DFT results

According to LDA, wurtzite CdTe [P63mc] ((11-20) in-plane biaxial strain of +3%) has an atomic volume of 34 Å³/atom. Experimentally, unstrained CdTe (F-43m) has a volume of 34.01 Å³/atom (diffraction).